## Ge2Si3C5 [Imm2], neutral C-on-Ge antisite (next to 2 C), 50-atom cell
LDA results
density of states within about 0.4 eV of the Fermi energy: 0.076 states/eV per atom

## Ta2Nb2CrN5 (110) [I4mm], 6.5 Å thick layer
PBEsol results
remark: not the ground state
spin polarization near the Fermi level: -2.51 %
largest local magnetic moment (spin contribution): 2.566 μB

## ceria (CeO2) [Fm-3m], H substituting for O, 1 in 32
MS-PBEl results
total magnetization of the cell: 1 μB
largest local magnetic moment (spin contribution): 0.078 μB

## IrPt2Ni9 [P4/mmm], point defect Co_Ir, sublattice concentration 1/4
PBEsol results
density of states within about 0.4 eV of the Fermi energy: 1.541 states/eV per atom
spin polarization near the Fermi level: -40.74 %
total magnetization of the cell: 28.06 μB
largest local magnetic moment (spin contribution): 1.869 μB

## HfTiS2Se2 [Pm]
rVV10 results
formation energy: -1.35 eV/atom

## CsAsH [C2/m]
HSE06 results
effective mass of electrons: 0.44 m_e

## BeZn2CdSeTe3 [Cm]
r2SCAN results
volume: 27.1 A^3/atom

## V3Mo [Cmcm], (010) surface, 12.6 Å film
PBEsol results
WF: 4.77 eV

## YClBr2 [C2/m]
HSE06+D3(BJ) results
computed energy gap: 5.07 eV

## Mg4CdTe5 (11-20) [R3m], 9.1 Å thick layer
SCAN results
ionization potential (IP): 5.93 eV

## Sr2Pt2Sn [P-1], Zr substituting for Sr, 1 in 12
r2SCAN results
density of states within about 0.4 eV of the Fermi energy: 0.507 states/eV per atom

## Ni3AuSn6 [R-3m]
PBEsol results
volume: 19.6 A^3/atom

## AuSb [R-3m], Sn substituting for Sb, 1 in 14
GAM results
density of states within about 0.4 eV of the Fermi energy: 0.453 states/eV per atom

## LaPd4P2 [P42/mnm], point defect C_P, sublattice concentration 1/8
optB88-vdW results
density of states within about 0.4 eV of the Fermi energy: 0.570 states/eV per atom

## Na2ZnPH (100) [P21/m], 12.0 Å thick layer
LDA results
ionization potential (IP): 2.17 eV

## Cu3Nb2O8 [P-1], Ge substituting for Nb, 1 in 4
PBEsol results
remark: not the ground state
cell length a: 5.151 Å
b-axis lattice constant: 5.367 Å
c-axis lattice parameter: 5.964 Å
mean distance between the dopant and its 6 nearest neighbours: 1.959 Å
atomic volume change ΔΩ/Ω0: -2.180 %

## InSiTe3 [P-31m], point defect Bi_Si, dopant: Bi, 8.33%
LDA results
remark: doubtful
total magnetization of the cell: 0.456 μB
largest local magnetic moment (spin contribution): 0.103 μB

## Hf2Ni12P7 [P-6], point defect Ti_Hf (15-fold site), sublattice concentration 1/4
PET-OMat-S (machine-learned potential) results
energy of substitution: 0.50 eV

## InGeTe3 [P-31m]
HISS results
computed energy gap: 1.21 eV

## LaAgCu [C2/m], (110) surface, 7.7 Å film
HSEsol results
WF: 2.41 eV

## Cs2KIrH6 (110) [Fm-3m], 6.2 Å thick layer
LDA results
electron affinity χ: 1.65 eV

## K3In2Br5 [I4/mmm]
r2SCAN+SOC results
remark: doubtful: it includes the strain energy of another functional's geometry
formation energy: -1.56 eV/atom

## TaMoS2Te2 [Pm], sheet, 3 layers
r2SCAN results
density of states within about 0.2 eV of the Fermi energy: 0.584 states/eV per atom

## Ag5Zn2Ga4 (110) [C2/m], 9.0 Å thick layer
BEEF-vdW results
remark: doubtful: it includes the strain energy of another functional's geometry
γ_surf: 0.62 J/m2

## HfNb2AlC2 [P63/mmc], point defect Cr_Nb, dopant: Cr, 25%
PBEsol+SOC results
density of states within about 0.4 eV of the Fermi energy: 0.424 states/eV per atom
total magnetization of the cell: 1.787 μB
largest local magnetic moment (spin contribution): 1.794 μB
largest absolute orbital contribution to an atom's magnetic moment: 0.010 μB

## Pt2Cu3Al2 [R3m], (11-20) surface, 4.1 Å film
HSE06 results
computed energy gap: 0.00 eV

## Ba2Pb2HfZr3O12 [P-4m2]
PBEsol results
remark: doubtful
direction-averaged hole mass mh (harmonic mean): 1.560 m_e

## Zr4GeC2As [P-6m2], (11-20) surface, 8.4 Å film
r2SCAN results
average distance from each atom to its closest neighbor: 2.349 Å
film thickness t from the outermost nuclear positions: 7.627 Å
shortest interatomic distance d_min: 2.191 Å

## B19 TiAu martensite
HSE06 results
volume: 16.9 A^3/atom
measured: TiAu (Pm-3m): volume = 17.23 Å³/atom (diffraction)

## LaLu2AlO6 (010) [Pmn21], 11.1 Å thick layer
r2SCAN+D3(BJ) results
electron affinity χ: 1.45 eV

## Ge7Si9 [Cm], neutral Si vacancy (site 4 of 9), 48-atom cell, Ge-rich
PBEsol results
remark: doubtful: it relaxed to a cell whose proportions differ from the given one's by over 8%
defect formation energy: 3.19 eV

## Zr2PdS6 [P-1]
r2SCAN results
remark: doubtful
effective mass of electrons: 0.42 m_e